Q: What does HSE06 give for Mn4NbTi3 [Pmmm]?
A: The density of states N(E) averaged over approximately E_F ± 0.4 eV is 0.816 states/eV per atom.

Q: What does r2SCAN give for the (010) CuCo3Nb2 surface [Ama2] (slab thickness = 4.1 Å)?
A: The calculated electronic band gap is 0.00 eV.

Q: What does PBEsol give for a neutral Sn-site vacancy (V(Sn)) (site 1 of 2) in Sn3InTi12 [Pmmm] (32-atom cell, μ_i = μ_i(pure element))?
A: The defect formation energy is 4.37 eV.

Task: estimate the PBEsol result for UPd5Al2 [I4/mmm].
Answer: lattice constant a 4.126 angstrom and c-axis length 14.68 angstrom

Q: What does r2SCAN give for the (010) Ca5SrO6 surface [C2/m] (slab thickness = 10.3 Å)?
A: The E_vac − E_VBM is 3.81 eV.

Q: What does HSE12s give for a (100) film of Sc4TiAs5 (about 8 Å thick ({310} on the underlying cubic axes))?
A: The density of states N(E) averaged over approximately E_F ± 0.2 eV is 0.327 states/eV per atom.

Task: estimate the r2SCAN+rVV10 result for the (010) Bi2MnMgS4Cl2 surface [C2/m] (slab thickness = 5.7 Å) (remark: not the ground state).
Answer: E_vac − E_VBM 5.25 eV

Task: estimate the vdW-DF-C09 result for Cr2ReO6 [P4_2/mnm].
Answer: total magnetic moment per atom 0.78 Bohr magnetons per atom

Q: What does PBEsol+DMFT give for Cs substituting for Ba in Ba2LaRuO6 [P-1] (1 in 6) (remark: not the ground state)?
A: The maximum dynamically screened moment of a d shell in the paramagnetic state is 2.260 μB and the max. instantaneous d moment is 2.612 μB.

Task: estimate the LAK result for scheelite-type scandium vanadate [I4_1/a].
Answer: calculated electronic band gap 3.02 eV
In the lab, ScVO4 (I41/amd) shows an optical gap of 3.49 eV (77 K, lowest band of the luminescence excitation spectrum).

Task: estimate the BLYP result for Al6Pt2W3Nb [R3m].
Answer: density of states N(E) averaged over approximately E_F ± 0.4 eV 0.370 states/eV per atom

Q: What does PET-OMat-S (machine-learned potential) give for a neutral Te-site vacancy (V(Te)) (site 4 of 4) in ordered Mg0.125Cd0.875Te [Fmm2] (32-atom cell, μ_i = μ_i(pure element))?
A: The defect formation energy is 2.69 eV.

Task: estimate the MACE-MPA-0 (machine-learned potential) result for Zr3Ir2NiZnAl2 [Amm2].
Answer: softest optical mode frequency at q = 0 (negative if unstable) 91.53 1/cm

Task: estimate the HISS result for the (110) Sn2In3Ca3 surface [Cmcm] (slab thickness = 8.7 Å).
Answer: WF 3.96 eV

Task: estimate the r2SCAN result for C replacing N (C(N)) in B5N4P [I-4] (site fraction 1/16).
Answer: lattice constant a 6.052 angstrom, c-axis length 3.833 angstrom, mean distance between the dopant and its 4 nearest neighbours 1.637 angstrom and volume change per atom 0.490 %

Task: estimate the HSE06 result for Ag replacing Si (Ag(Si)) in wurtzite-stannite copper zinc silicon selenide (site fraction 1/4) (remark: doubtful: it includes the strain energy of another functional's geometry).
Answer: energy of substitution 3.39 eV